First-principles data

SiO2 (C2/c, monoclinic), [100] axis strained uniaxially by -2.25%; HSE06@PBE; computed smallest direct gap: 7.656 eV [experiment: unstrained SiO2 (P42/mnm): optical gap 8.75 eV (single crystal, 290 K, optical absorption threshold)]
LiInSe2 (Pna21), -1% biaxial strain in the (010) plane; DFT (PBEsol); static dielectric constant: 9 [experiment: unstrained LiInSe2 (orthorhombic, Pna21): static permittivity 8.5]
LiScS2 (R-3m), -2% biaxial strain in the (0001) plane; DFT (PBE); volume: 18 Å³/atom
Ti2Cr2AlN3 (P6_3mc, hexagonal); MACE-MPA-0 (machine-learned potential); elastic constant C44: 121.5 GPa; Poisson's ratio (Hill average): 0.263; longitudinal speed of sound in a polycrystal: 7.902 km/s; transverse speed of sound in a polycrystal: 4.479 km/s; elastic Debye temperature: 678.8 K
AlGaO3 (R-3, rhombohedral), under biaxial strain of +3% in the (0001) plane, other dimensions fixed; HSE06@PBE; computed band gap: 5.0 eV [experiment: AlGaO3 (alloy, R-3c): band gap 6.45 eV (film, XPS energy-loss onset)]
Ba2LaNbS6 (C2/m); HSE06@PBE; computed band gap: 1.9 eV
B2 CoFe (Pm-3m, cubic), [001] axis strained uniaxially by +0.8%; DFT (PBE); magnetic moment: 2.3 μB/atom [experiment: unstrained CoFe (Pm-3m): saturation moment per atom 2.5 μB (0 K)]
LiAlPF (P6_3mc, hexagonal); PET-MAD-S 1.6 (machine-learned potential); lowest optical phonon at the zone centre (negative if imaginary): -152.3 cm⁻¹
WSTe (P-6m2, hexagonal), -2.4% equibiaxial strain in (0001); PBE+D3(BJ); lattice constant a: 3.232 Å; lattice constant c: 13.09 Å; density: 9.637 g/cm³; mean distance to the nearest neighbour: 2.559 Å; shortest distance from Te to its first shell of neighbours: 2.693 Å; longest distance from Te to its first shell of neighbours: 2.693 Å
beta-SiC; DFT (PBEsol); formation energy: -0.3 eV/atom [experiment: formation enthalpy -65 kJ/mol (β, 298.15 K)]
WSSe (R3m, rhombohedral); TPSS; computed band gap: 0.8 eV [experiment: WSSe (R3m): optical gap 1.84 eV (film, 1 layer, photoluminescence band centre)]
zinc-blende CuCl (F-43m, cubic), initial structure: zinc blende; PBEsol+D3(BJ); shear modulus (Hill average): 5.51 GPa; Young's modulus (Hill average): 16.08 GPa; energy relative to the wurtzite structure: 0.22 meV/atom; Poisson's ratio (Hill average): 0.460; longitudinal speed of sound in a polycrystal: 4.063 km/s [experiment: shear modulus 8.9 GPa, Young's modulus 24.8 GPa, Poisson's ratio 0.396 (zincblende, Hill average from single-crystal stiffnesses, ultrasonic pulse), longitudinal speed of sound 3.512 km/s (zincblende, Hill average from single-crystal stiffnesses, ultrasonic pulse)]
WSiC2 (P3m1, trigonal); SevenNet-0 (machine-learned potential); lowest optical phonon at the zone centre (negative if imaginary): 41.05 cm⁻¹
B1 ScSb; DFT (PBE); volume: 26 Å³/atom [experiment: volume 24.87 Å³/atom (diffraction)]
NiZnSn2 (P-3m1); DFT (PBE); density of states within about 0.2 eV of the Fermi level: 0.385 states/eV per atom; mean Fermi velocity: 8.881 10⁵ m/s
Rb2Pd3Te4 (Fddd, orthorhombic); DFT (PBE); electron effective mass: 0.57 m_e
In4AlSb5 (I-4); PW91; formation energy: -0.2 eV/atom
In3Ga3S2Se4 (Cm), -3% uniaxial strain along [100], other dimensions held; r²SCAN+D3(BJ); hole mass (harmonic mean over directions): 0.285 m_e; energy relative to the unstrained cell: 2.750 meV/atom; uniaxial stress, positive in tension: -1.070 GPa
NbGeO4 (I-4m2, tetragonal); DFT-LDA; density of states within about 0.2 eV of the Fermi level: 0.384 states/eV per atom
BaCd2PAs (P4mm, tetragonal); DFT (PBEsol); volume: 29 Å³/atom
Ga2Al2N3Sb (Pm, monoclinic); PET-MAD-S 1.6 (machine-learned potential); lowest optical phonon at the zone centre (negative if imaginary): 88.36 cm⁻¹
SnO2 (P3221); DFT (PBE); elastic constant C33: 43.87 GPa; elastic constant C44: 6.01 GPa; Poisson's ratio (Hill average): 0.368; longitudinal speed of sound in a polycrystal: 2.229 km/s; transverse speed of sound in a polycrystal: 1.020 km/s; elastic Debye temperature: 130.7 K [experiment: SnO2 (P42/mnm): Poisson's ratio 0.29 (298 K); SnO2 (cassiterite, P42/mnm): longitudinal speed of sound 6.95 km/s; SnO2 (rutile, P42/mnm): transverse speed of sound 3.75 km/s (polycrystal), Debye temperature 554.8 K (298 K, from elastic constants, Hill average of measured single-crystal constants)]
In4S (P-42_1c, tetragonal); DFT (PBE) (remark: doubtful: it includes the strain energy of another functional's geometry); formation energy: 0.0 eV/atom
GeSi3C4 (P3m1, trigonal), [0001] axis strained uniaxially by +1.5%; DFT (PBEsol); mean transverse strain: -0.141 %
Pb2SSe (R-3m, rhombohedral); PET-OMat-S (machine-learned potential); shear modulus (Hill average): 24.32 GPa; Young's modulus (Hill average): 62.44 GPa; elastic constant C11: 79.46 GPa; elastic constant C12: 27.16 GPa; elastic constant C13: 38.28 GPa; elastic constant C33: 66.81 GPa
TiGeSiO6 (P2, monoclinic), [010] axis strained uniaxially by -3%; r2SCAN meta-GGA (remark: doubtful); electron effective mass: 3.16 m_e
Y2Sc3GaN6 (C2/m, monoclinic); PET-OMAD-S+D3(BJ) (machine-learned potential) (remark: without LO-TO splitting); highest zone-center phonon: 638 cm-1
Pb4SnSeTe4 (Imm2, orthorhombic), [001] axis strained uniaxially by +2.4%; PET-OMat-S (machine-learned potential); volume: 34 Å³/atom
NaNbN2 (R-3m, rhombohedral), [1-100] axis strained uniaxially by +1%; PBE0@PBE; computed smallest direct gap: 3.086 eV
SnGe (F-43m); PBEsol+SOC; formation energy: 0.0 eV/atom
SiGe (P3m1); BLYP; formation energy: 0.0 eV/atom
CdZn4Se5 (I-4m2, tetragonal), +2.4% equibiaxial strain in (001); PET-MAD-S 1.6 (machine-learned potential); energy relative to the unstrained cell: 5.837 meV/atom; mean in-plane stress, positive in tension: 1.605 GPa